DFT results

compound  space group  system  lab value  theory  remark  highest Γ-point phonon frequency [cm⁻¹]
Na6SbBi  P-6m2, #187  -1% axial strain in the [0001] direction  -  LDA  without LO-TO splitting  211
Si2CGe  P3m1  -2.4% uniaxial strain along [0001]  -  PBEsol  without LO-TO splitting  736
In2AlP3  P3m1, #156  -  -  r2SCAN+rVV10  without LO-TO splitting  437
YLuO3  P3m1, #156  -  -  PBEsol  without LO-TO splitting  524
RuRhTi2  P4/mmm, #123  -  -  PET-OMat-S (machine-learned potential)  without LO-TO splitting  267
CaIn2P2  P63/mmc  on the lattice of SrIn2P2  -  PET-MAD-S 1.6 (machine-learned potential)  without LO-TO splitting  276
BAs  P63/mmc, #194  +3% axial strain in the [11-20] direction  unstrained BAs (zinc blende, F-43m): highest zone-centre phonon = 698 cm⁻¹ (single crystal, 294 K, Raman spectroscopy)  LDA  without LO-TO splitting  820
Cu3HgC  Pm-3m, #221  under biaxial strain of -2.4% in the (001) plane  -  MACE-MPA-0 (machine-learned potential)  without LO-TO splitting  516
NbMoTiVO8  Cm, #8  -  -  MACE-MPA-0 (machine-learned potential)  without LO-TO splitting  834
SrAu2Se4  I41/a, #88  -  -  SevenNet-0 (machine-learned potential)  without LO-TO splitting  192
HgZn2SeTe2  P3m1, #156  under biaxial strain of +1.5% in the (10-10) plane  -  PET-OMAD-S (machine-learned potential)  without LO-TO splitting  205
CdZnSeTe  R3m, #160  -  -  Stillinger-Weber (force field)  without LO-TO splitting  297